DFT results

Br [R-3m]
functional: PET-MAD-S 1.6+D3(BJ) (machine-learned potential)
remark: without LO-TO splitting
highest Γ-point phonon frequency: 287 cm⁻¹
measured: Br (Cmce): highest zone-centre phonon = 302 cm⁻¹ (Raman spectroscopy)

RhCu3 [No. 25]
functional: DFT-PBEsol
remark: without LO-TO splitting
highest Γ-point phonon frequency: 273 cm⁻¹